First-principles data

transition-state theory on rev-vdW-DF2//r2SCAN+rVV10 gives the reaction O-[C4H12NSi]* + Hf(OiPr)4 → O-Hf(OiPr)3* + [C4H12NSi]OiPr (Hf(OiPr)4 = tetraisopropoxohafnium) at a full inhibitor layer of bis(dimethylamino)dimethylsilane (bound by SiMe2(NMe2)2 + H* → SiC4H12N* + C2H7N; 2.1 per nm²) on a-SiO2 with an OH site density of 4.1 sites/nm² (1.45 nm² cell, gas at 10 Pa) (remark: not checked against measurements; an unconfirmed saddle; one patch of a glass that a learned potential made; the slab has a lower form; with estimated vibrations) a log10 of the net rate per site in s⁻¹ at 150 °C, for this reaction in the absence of competing ones of -17.5, a log10 of the net rate per site in s⁻¹ at 250 °C, for this reaction in the absence of competing ones of -15.2 and a log10 of the net rate per site in s⁻¹ at 350 °C, for this reaction in the absence of competing ones of -13.5. r2SCAN-D4//ωB97X-D3(BJ) predicts that the gas-phase ion-pair formation e⁻ + GeMe3(OSiMe3) → GeMe3⁺ + OSiMe3⁻ + e⁻ (remark: not checked against measurements) has a thermochemical onset at 0 K of 8.13 eV. DFT (PBEsol) predicts that the point defect Hf(Al) in B2 ruthenium aluminide (remark: not checked against measurements) has an isotropic elastic dipole (positive for lattice expansion) of 10.0 eV. r2SCAN + a Boltzmann size-effect model predicts that δ-Ni3Sb ((111) top surface, current in that plane and perpendicular to [10-1], single crystal with fully diffuse surfaces, with the a axis shorter than b) (remark: not checked against measurements; its bulk resistivity comes from a calculation that missed its lab check) has a ρ_film (5 nm, 295 K) of 24.1 μΩ·cm, a ρ_film (10 nm, 295 K) of 19.0 μΩ·cm and a ρ_film (20 nm, 295 K) of 16.3 μΩ·cm. DFT (r2SCAN) predicts that Cr on Ni's site in NiSi (Pnma) (remark: it's magnetic in only some functionals) has a ΔV_rel, 192-site supercell of 3.7 Å3, a shortest defect–Si distance of 2.31 Å, an off-center displacement of the Cr defect atom of 0.06 Å, a Bader charge on the Cr point-defect atom of 0.49 e and a local magnetic moment of the Cr defect atom, positive when parallel to the cell's total moment of 1.66 μB. optB88-vdW//r2SCAN+rVV10 predicts that the reaction O-H* + Ru(EtCp)(dmpd) → O-Ru(EtCp)* + Hdmpd (Ru(EtCp)(dmpd) = (2,4-dimethylpentadienyl)(ethylcyclopentadienyl)ruthenium) on a-TiO2 with an OH site density of 4.1 sites/nm² (1.46 nm² cell) (remark: not checked against measurements; one patch of a glass that a learned potential made) has a reaction energy from the separated reactants to the adsorbed products of -1.62 eV, an overall reaction energy, separated reactants to separated products of 0.30 eV and an energy of desorption of the volatile product of 1.92 eV. DFT (r2SCAN) predicts that O-deficient, Ba-doped monoclinic Hf0.5Zr0.5O2 (P21/c), 3.12% of cation sites holding Ba and 1.56% of O sites empty for charge neutrality (clamped to the polar phase's (111) plane at -1% biaxial strain, in its own lowest orientation, one quasi-random Zr16Hf15BaO63 cell) (remark: not checked against measurements; the monoclinic phase is strongly distorted) has an εr^S (static, mean) of 24.8, a clamped out-of-plane static permittivity, long axis ≈55° and twofold axis ≈55° from the film normal, normal within its acute angle of 22.8, a direction-averaged optical permittivity of 4.67, a smallest principal component of the clamped static dielectric tensor of 17.6, an intermediate principal static κ at fixed strain of 23.8 and a largest principal static relative permittivity ε^S of 33.0. rev-vdW-DF2 predicts that SiCl2F2/TaSi2(10-12) (Si-terminated) has a ΔE_ZPE upon adsorption of 0.02 eV, a net Bader charge of the adsorbate of -0.05 e, a change in work function due to adsorption of one adsorbate per 1.53 nm² of 0.03 eV and a top harmonic vibrational frequency of the adsorbed species of 941 cm-1. rev-vdW-DF2 predicts that the dissociation of adsorbed CH3CH(CH3)CH3 into adsorbed CH3CH(CH2)CH3 and H on the Al/Rh-terminated RhAl(110) surface (remark: not checked against measurements) has a reaction energy E_rxn, non-interacting separate adsorbates of 0.39 eV. RPBE//rev-vdW-DF2 gives Sc(Me-amd)3 adsorbed on Al/Sc-terminated Al3Sc(111) (Me-amd: N,N'-dimethylacetamidinate) (remark: the same calculation in rev-vdW-DF2 missed its lab check) an energy of adsorption (negative = exothermic) of 0.29 eV and a formation energy relative to Sc(s), CH4(g), NH3(g) and H2(g) of 13.17 eV. r2SCAN+rVV10 predicts that the reaction Si-H + HF → Si-F + H2 of one molecule with one Si-H bond in hydrogenated amorphous silicon nitride (a-SiN:H, 20 at.% H, Si44N62H26 supercell) (at one 1.48 Å bond picked for a low transition state, with the attacked Si bonded to H at 1.48, N at 1.71, N at 1.76 and N at 1.79 Å, and the leaving H to 1 Si, with the molecule beside it, before it reacts) (remark: the glass is a bond-switching model) has a partial charge of the attacked silicon from Bader analysis of 2.99 e, a leaving H Bader charge of -0.67 e, a Bader charge of the fluorine from the molecule of -0.80 e and a net Bader charge on the transferring H of 0.70 e. LDA on r2SCAN geometries predicts that glide on (111) with slip vector 1/2[1-10] in cadmium telluride (F-43m, cubic) (in the shuffle set, under 2% compressive biaxial strain in the plane) (remark: not checked against measurements) has a γ_usf, relaxed parallel as well as perpendicular to the slip plane of 365 mJ/m². HSE06 on r2SCAN geometries gives an O atom (neighbours In at 2.15 Å (which has 5 O), In at 2.18 Å (5 O), Zn at 2.20 Å (5 O), In at 2.34 Å (6 O); 6.32 Å from the defect) at an O vacancy holding one H (charge 0; as H on metal; the missing O was bonded to 3 In and 1 Zn; nearest metals Zn at 1.6 Å, In at 2.1 Å, In at 2.2 Å, In at 3.6 Å and In at 3.6 Å) in amorphous oxide with a metal composition of In:Ga:Zn = 4:1:1 (remark: not checked against measurements; a learned potential made the glass; this form is never the stable one in HSE06) a contact hyperfine parameter for O-17 of -51.0 MHz, a ¹⁷O hyperfine tensor eigenvalue closest to zero of -34.1 MHz, an intermediate-magnitude principal value of the ¹⁷O hyperfine tensor of -34.6 MHz and an oxygen-17 principal hyperfine parameter A of largest magnitude of -84.2 MHz. r2SCAN-D4/SMD//B3LYP-D4 with no outer waters gives the aqueous conversion of [Ni(C7H4O3)(H2O)4] (octahedral, triplet, ligand bound by 1 carboxyl O and 1 phenolic O) to [Ni(C7H4O3)(H2O)3] (square pyramidal, triplet, ligand bound by 1 carboxyl O and 1 phenolic O) (balanced by liquid water; ligand, in any protonation state: salicylate) (remark: not checked against measurements) a standard Gibbs energy change (ΔG°, 25 °C) of 19.8 kJ mol⁻¹. PBE0-D3(BJ)//ωB97X-D3(BJ) predicts that gaseous SiF2BrI (name: bromodifluoroiodosilane) has a vertical IP of 10.23 eV and a first adiabatic ionization energy of 10.03 eV. r2SCAN+rVV10//rev-vdW-DF2 predicts that Ti(C2H5)(CH3)Cl2* ⟶ Ti(C2H4)(CH3)Cl2* + H* at the Al-terminated (110) facet of γ-phase TiAl (remark: the same calculation in rev-vdW-DF2 missed its lab check; the slab's lower magnetic state isn't used; further bonds break past the saddle) has an intrinsic activation energy of the surface step, from the adsorbed reactant of 1.01 eV. HSE06 on r2SCAN geometries predicts that an additional Zn atom in F-doped silica glass (SiOF) with 7% F (charge 0, mean over cells) (remark: not checked against measurements; the glass is a bond-switching model) has a diffusion barrier for 10 Å of travel starting at the global-minimum site of 1.22 eV. scalar-relativistic Hartree-Fock gives an isolated neutral Cl–Ge atom pair (lowest electronic state found, relative to the separate atoms) (remark: not checked against measurements) an interaction energy ΔE_int at 0.5 Å of 1075.0 eV, an interaction energy ΔE_int at 0.6 Å of 585.7 eV, an interaction energy ΔE_int at 0.7 Å of 336.9 eV, an interaction energy ΔE_int at 0.8 Å of 208.3 eV, an interaction energy ΔE_int at 0.9 Å of 135.6 eV and an interaction energy ΔE_int at 1 Å of 90.39 eV. ωB97M-V//ωB97X-D3(BJ) gives the I-loss channel forming Ir(CO)2⁻ in DEA to gaseous IrI(CO)2 (remark: not checked against measurements) a thermochemical onset at 0 K of 0.93 eV. rev-vdW-DF2 predicts that the band of the symmetric Si-C stretch of CH3 bonded to Si (one mode per cell) at the reacting site after the step O-H* + SiMe3(NMe2) → O-SiMe3* + HNMe2 on OH-terminated wurtzite ZnO(0001) (5.6 bridging OH nm⁻²) (1.1 nm² cell) (remark: not checked against measurements; the slab has an unscreened polarization field; the product may have lower forms) has an IR band intensity per simulation cell (electric field along the surface normal) of 0.0 km/mol. r2SCAN on r2SCAN+rVV10 geometries predicts that the reaction Zr-O + H2 → Zr-H + H-O of one molecule with one Zr-O bond in amorphous ZrO2 (mean over 3 typical bonds) (remark: barely checked against measurements; a learned potential made the glass; probably about 0.2 eV too low, to judge by coupled cluster on molecules; the search is unsure in glasses with a metal; at some sites the attacked bond doesn't fully break) has an energy of the transition state with respect to the separated reactants (free molecule and glass) of 2.37 eV. ωB97X-D3(BJ) gives gaseous OiPr (name: isopropoxyl radical) an integrated spin density on the CH fragment (Hirshfeld partitioning) of 0.07 and a Hirshfeld spin on O of 0.82. HISS predicts that an S vacancy near the interface of a-HfO2 on ML MoS2 (1.5 Å into the monolayer MoS2 from interface 1, total charge +1, reaction: H in the S vacancy → the vacancy + H on a nearby anion) (remark: one path at one site in one model; the products have a lower arrangement; not checked against measurements) has an ETS − EFS of 3.10 eV and an energy of reaction (final minus initial state) of -1.52 eV. BEEF-vdW on rev-vdW-DF2 geometries gives an ordered monolayer of the carboxylic acid C12H24O2 (R-COOH → RCOO* + ½ H2, R = undecyl) on pristine (0001) facet of Co (3.81 molecules per nm², 1 per cell) (remark: not checked against measurements) a SAM formation energy per molecule vs the unfunctionalized surface and gas-phase precursor (negative if exothermic) of -1.43 eV and a bare-surface work function Φ0 of 5.14 eV. DFT (r2SCAN) gives Si on Al's site in a stack of amorphous Al2O3 between TaN(001) electrodes with 4.8 more O per nm² (2.9 Å from the electrode's outer plane at interface 1, at a site bonded to 4 O, 8.0×10¹³ per cm²) (remark: one site in one model) a Bader electron transfer from the defect to the electrode of 0.40, a nearest-neighbor distance of the Si atom, to O of 1.62 Å and a Bader charge on Si of 3.30 e. r2SCAN+rVV10 predicts that the etch step (*Si)SiH(OH)2 + H(g) → *Si• + SiH2(OH)2(g) (H• breaking the last Si-Si back bond) on mono-H-terminated Si(111), one H per top-layer Si (1.15 nm² cell) (remark: this method missed its lab check on barriers; no saddle was found; semilocal DFT tends to lower or remove radicals' barriers) has an energy barrier from the start of the reaction path of 0.00 eV and an overall barrier height with desorption, max(Ej − Ei) for state j after state i of 0.29 eV. HSE06 ΔSCF on r2SCAN geometries gives the point defect C(N) in β-silicon nitride (P6_3/m, hexagonal) (charge -1, on the N site with 3 Si at 1.73 to 1.74 Å, atom: C with 3 Si at 1.73 to 1.74 Å, part of the defect) (remark: such values missed their lab check) a C 1s BE shift referenced to the carbon-on-silicon defect with charge 0 of -9.15 eV. DFT (r2SCAN) predicts that an O atom (bonded to 1 In, 1 Ga and 1 Zn; to 1 In, 1 Ga and 2 Zn without the defect; 1.59 Å from the defect) at interstitial H (charge -1; as a hydroxyl; nearest metals Zn at 2.4 Å, Zn at 2.5 Å, Zn at 2.7 Å, In at 3.2 Å and Ga at 3.3 Å) in a-InGaZnO4 at a low density of 5.53 g/cm³ (remark: not checked against measurements; a learned potential made the glass; it may ionize in a larger cell; metals trap two of the electrons, and in HSE06 such forms are almost never as stable as charge +1; includes a lasting rearrangement of the glass; without the cell's charged background, about 0.2 eV higher per unit of positive charge; with the core hole its sign may differ) has an initial-state O 1s core-level binding energy shift relative to the O average in the defect-free film of -0.17 eV and an initial-state O 1s core-level binding energy shift relative to the same atom in the defect-free structure of -0.57 eV. r2SCAN+rVV10 gives a Cl atom (in CH3Cl2Si; bonded to Si) of reacted SiMeCl3 (split into CH3Cl2Si (on Ir and O) and Cl (on Ir)) on (2×2) phase of fcc-site O on Ir(111) at 1/4 ML coverage (coverage 0.98 per nm²) (remark: other products may be lower) a length of the Cl–Si bond of 2.04 Å and a height above the topmost non-hydrogen atom of the adsorbate-free surface of 3.5 Å. HSE06+D3(BJ) predicts that an O dangling bond backed by a single Al near the interface of amorphous Al2O3 deposited on monolayer WSe2 (1.0 Å into the amorphous Al2O3 from interface 2) (remark: one site in one model; a metastable level; not converged with the cell's size; this method missed its lab check) has a +1/0 transition energy above the valence-band top of single-layer WSe2 of 0.03 eV, a transition level below conduction band of monolayer WSe2 (+1/0) of 1.72 eV, an E(+1/0) − EV, with EV of amorphous Al2O3 of 2.25 eV and a (+1/0) charge transition level below the CBM of amorphous Al2O3 of 3.19 eV. DFT (r2SCAN) gives La4Rh3 (I-43d, cubic) a length of lattice vector a of 8.992 Å. Experimentally, it has a = 8.961 Å (diffraction). DFT (r2SCAN) gives boron-doped 4H-SiC (P6_3mc) containing 1.0×10²¹ cm⁻³ of substitutional B_C (2.08% of that sublattice) (periodic array of neutral dopants, site beside 4 Si (quasi-cubic), at the undoped r2SCAN lattice, site symmetry 3m, no spin-orbit coupling) (remark: the same calculation in HSE06 missed its lab check; another form is close in energy, and other methods may prefer it) a theoretical ΔEg on doping (host-like band edges) of -0.134 eV.